Compound  Symmetry  Functional  Volume per atom [Å3/atom]  experimental value
CsCuO  I4/mmm  GGA-PBE  25.6  CsCuO (Ama2): volume = 25.60 Å³/atom (diffraction)
wurtzite MnO  P63mc  r²SCAN+U+rVV10  13.2  volume = 13.26 Å³/atom (diffraction)
CsTl4F5  C2/m  r²SCAN  24.7  -
CuFe2VS4  Fmm2  r²SCAN+rVV10  18.7  -
Fe3Mo2Cl12  P1  r²SCAN+U+rVV10  22.1  -
huntite-type yttrium iron borate  R32  r²SCAN+U  10.0  -
RbNa(BF4)2  P-3  r²SCAN  14.8  -
CsKCd2Cl6  Fm-3m  r²SCAN+rVV10  27.9  -
LiV2O4 spinel  -  r²SCAN+rVV10  9.8  volume = 10.00 Å³/atom (295 K, diffraction)
CsTaAs2  I-42d  r²SCAN+rVV10  36.9  -
TmNiBeB  P212121  GGA-PBE  12.3  -
FeRhO3  R3c  r²SCAN+U  10.4  -
CoMnF5  C2/c  r²SCAN+U  12.7  -
potassium ruthenate  P-62m  r²SCAN  15.7  -
VFeCoBe  R-3m  GGA-PBEsol  9.9  -
lithium tin trichloride  R3c  rev-vdW-DF2  24.3  -
Re6Al3As  P4/nmm  r²SCAN  14.9  -
Ni4Nb2O9  Pbcn  r²SCAN+U  10.6  volume = 10.57 Å³/atom (diffraction)
UGa2  P6/mmm  GGA-PBE  20.8  volume = 20.52 Å³/atom (diffraction)
BaPb2Cl6  P3  r²SCAN+rVV10  26.4  -
NaOH·2H2O  P4mm  r²SCAN+rVV10  8.2  -
NaNiF4  Cmc21  r²SCAN  12.0  -
YAl2Si2  P4/mmm  r²SCAN  18.0  YAl2Si2 (P-3m1): volume = 20.06 Å³/atom (diffraction)
LuMg2Rh5Bi2  R-3m  r²SCAN  17.1  -